First-principles data

1. NiAs-type magnesium selenide: DFT (PBEsol) B0 65 GPa [lab value: MgSe (Fm-3m): bulk modulus = 62.8 GPa (powder, energy-dispersive X-ray diffraction under pressure)]